Calculated properties

Task: estimate the DFT (r2SCAN) result for AuAgBa4O6 (Cmcm, orthorhombic).
Answer: ε(0) 16.5

Q: What does DFT (r2SCAN) give for ScTaO4 (C2/c)?
A: The ε(0) is 26.6.

Q: What does DFT (r2SCAN) give for LaTmO3 (Pnma)?
A: The ε(0) is 31.4.

Task: estimate the hybrid DFT (HSE06) result for Ta2BaO6 (Pbam, orthorhombic).
Answer: ε(0) 45.6
In experiments on Ta2BaO6 (phase not stated), the static permittivity is 22 (film).

Q: What does r2SCAN, with HSE06's ε∞ give for Nd2MnRhO6 (P21/c)?
A: The ε(0) is 17.8.

Q: What does DFT (r2SCAN) give for spinel ZnIn2O4 (Fd-3m)?
A: The ε(0) is 10.6.

Q: What does DFT (r2SCAN) give for columbite-type V2MgO6 (Pbcn, orthorhombic)?
A: The ε(0) is 22.3.

Q: What does r2SCAN+rVV10 give for W2TiO8 (P-3m1, trigonal)?
A: The ε(0) is 15.3.

Task: estimate the hybrid DFT (HSE06) result for orthorhombic LaGaO3 (Pnma).
Answer: ε(0) 26.0
As measured, it has a static permittivity of 25 (perovskite, 298 K).

Task: estimate the DFT (r2SCAN) result for CaY2O4 (Fd-3m).
Answer: ε(0) 12.6

Q: What does DFT (r2SCAN) give for HgBaO2 (R-3m, rhombohedral)?
A: The ε(0) is 7.9.

Q: What does hybrid DFT (HSE06) give for Ti2La2O7 (Cmc21, orthorhombic)?
A: The ε(0) is 61.7.
Experiment gives Ti2La2O7 (perovskite layer, P21) a static permittivity of 60 (ceramic).

Task: estimate the hybrid DFT (HSE06) result for Y2SiO5 (C2/c).
Answer: ε(0) 9.3
Measurements on Y2SiO5 (monoclinic, C2/c) find a static permittivity of 10.39 (single crystal, along b, 296 K, multi-mode whispering gallery microwave resonator).

Task: estimate the DFT (r2SCAN) result for La2O4 (C2/m, monoclinic).
Answer: ε(0) 15.5

Task: estimate the r2SCAN, with HSE06's ε∞ result for tetragonal Mo3Gd2O12.
Answer: ε(0) 8.4
In the lab, Mo3Gd2O12 (Pba2) shows a static permittivity of 10 (298 K, constant stress).

Task: estimate the r2SCAN, with HSE06's ε∞ result for Nd2NiCoO6 (P21/c).
Answer: ε(0) 19.1

Q: What does hybrid DFT (HSE06) give for WIn6O12 (R-3, rhombohedral)?
A: The ε(0) is 41.0.

Task: estimate the hybrid DFT (HSE06) result for Sr2LaSbO6 (P21/c).
Answer: ε(0) 18.6
Measurements on Sr2LaSbO6 (cubic) find a static permittivity of 13.6 (at 1 MHz).

Task: estimate the r2SCAN, with PBEsol+U's ε∞ result for 8H hexagonal perovskite TaCrBa2O6.
Answer: ε(0) 25.1

Q: What does r2SCAN+rVV10 give for InBiBa2S5 (Cmc21, orthorhombic)?
A: The ε(0) is 23.5.

Q: What does hybrid DFT (HSE06) give for VBiCa2O6 (Cmc21, orthorhombic)?
A: The ε(0) is 11.8.
Experimentally, it has a static permittivity of 11.9 (by microwave resonance, on a polycrystal).

Task: estimate the hybrid DFT (HSE06) result for Hf3SnO8 (P2).
Answer: ε(0) 17.8
Experiment gives Hf3SnO8 (alloy, Pbcn) a static permittivity of 13 (dielectric measurement).

Q: What does DFT (r2SCAN) give for Ga2Si3O9 (P63/mcm, hexagonal)?
A: The ε(0) is 12.3.

Task: estimate the DFT (r2SCAN) result for RbYSe2O8 (I-4, tetragonal).
Answer: ε(0) 15.4

Q: What does hybrid DFT (HSE06) give for Zn3O9S2 (Cmcm, orthorhombic)?
A: The ε(0) is 10.3.

Task: estimate the r2SCAN+U, with HSE06's ε∞ result for Al2CoO4 spinel.
Answer: ε(0) 8.7
Experimentally, it has a static permittivity of 9.34 (polycrystal, microwave dielectric measurement).

Q: What does r2SCANh give for PbMg7Hg8O16 (C2/m)?
A: The ε(0) is 9.3.

Q: What does r2SCAN, with PBEsol+U's ε∞ give for NbCrBa2O6 (P63/mmc, hexagonal)?
A: The ε(0) is 32.3.

Q: What does DFT (r2SCAN) give for PdLaKO3 (Immm, orthorhombic)?
A: The ε(0) is 13.2.

Task: estimate the hybrid DFT (HSE06) result for SrBa2TeO6 (R-3, rhombohedral).
Answer: ε(0) 17.6

Q: What does DFT (r2SCAN) give for MoCa3O6 (R-3, rhombohedral)?
A: The ε(0) is 15.7.

Q: What does hybrid DFT (HSE06) give for TiHf3O8 (I-42m, tetragonal)?
A: The ε(0) is 39.7.